| compound | symmetry | expt. | method | V/N [A^3/atom] |
|---|---|---|---|---|
| orthorhombic BiAlCdTe | Pmn21 | - | r2SCAN+rVV10 | 33.0 |
| 1T-germanium ditelluride | P-3m1 | - | r2SCAN+rVV10 | 28.4 |
| trigonal In3La2Ca | P-3m1 | - | r2SCAN | 30.2 |
| rhombohedral barium carbodiimide | R-3c | - | r2SCAN | 20.0 |
| BaMo4(PO4)6 | P1 | - | r2SCAN+U | 13.7 |
| tetragonal strontium molybdate(VI) | - | volume 14.55 Å³/atom (diffraction) | r2SCAN+rVV10 | 14.4 |
| monoclinic InAsTe3 | P21/c | - | HSE06 | 36.7 |
| KCrF3 | I4/mcm | volume 14.69 Å³/atom (diffraction) | r2SCAN+U | 14.7 |
| rhombohedral CuY2Se | R-3m | - | r2SCAN+rVV10 | 23.5 |
| orthorhombic SnZnMgO4 | Imma | - | r2SCAN+rVV10 | 11.4 |
| α-BaZn2As2 | Pnma | volume 23.19 Å³/atom (diffraction) | r2SCAN+rVV10 | 22.8 |
| orthorhombic ScBiO4 | P21212 | - | HSE06 | 12.5 |